Compound & Symmetry & System & experiment & Functional & Remark & Result \\
\hline
Au (gold) & - & (111) in-plane biaxial strain of +1.5% & unstrained Au (Fm-3m): band gap 0 eV (a metal, no gap) & DFT (LDA) & - & computed energy gap 0.00 eV \\
HgKCl$_{3}$ & Pm$\bar{3}$m & - & - & SCAN+rVV10 & - & DOS within ~0.2 eV of E$_{F}$ 0.111 states/eV per atom \\
GaTi$_{2}$N MAX phase & - & +2.25% uniaxial deformation along [0001], cell otherwise fixed & - & DFT (LDA) & - & DOS within ~0.2 eV of E$_{F}$ 0.425 states/eV per atom \\
C$_{14}$H$_{4}$S$_{12}$ & P$\bar{1}$ & -3% (001) biaxial strain, out-of-plane dimension fixed & - & r2SCAN+D3(BJ) & - & computed energy gap 1.05 eV \\
C$_{26}$H$_{18}$Se$_{2}$ & P$\bar{1}$ & pressurized to 2 GPa & C26H18Se2 (P-1) at ambient pressure: volume 11.06 Å³/atom (292 K, diffraction) & rVV10 & doubtful: the cell isn't fully relaxed & average volume per atom 9.4 Å³/atom \\
C18H12N6NiS4 & P-1 & at 1 GPa & - & HSE06+D3(BJ) & - & computed energy gap 2.10 eV \\
AlIn$_{5}$N$_{4}$P$_{2}$ & R3 & - & - & DFT (r2SCAN) & - & mass per unit volume 5.648 g/cc; mean NN distance 2.152 Å; unit cell dimension a 6.320 Å; unit-cell parameter c 18.34 Å; mean distance between the indium site and the 4 closest atoms 2.305 Å \\
Bi$_{2}$GaMgPd$_{8}$Mn$_{4}$ & C2/m & - & - & DFT (r2SCAN) & - & lowest Γ-point phonon frequency excluding acoustic modes (imaginary reported as negative) 43.94 cm-1 \\
BiAlBa$_{2}$O$_{6}$ & Fm$\bar{3}$m & - & - & hybrid DFT (HSE06) & - & computed smallest direct gap 1.384 eV \\
AuIr$_{2}$LiO$_{6}$ & R3 & - & - & LAK & - & DOS within ~0.2 eV of E$_{F}$ 0.620 states/eV per atom \\
ZnCu$_{2}$GeS$_{3}$Te & Aem2 & - & - & PET-OMat-S (machine-learned potential) & - & bulk modulus K 64 GPa \\
CeVO$_{4}$ (cerium orthovanadate) & I4$_{1}$/a & - & CeVO4 (I41/amd): volume 14.73 Å³/atom (diffraction) & DFT (PBEsol) & - & average volume per atom 12.4 Å³/atom \\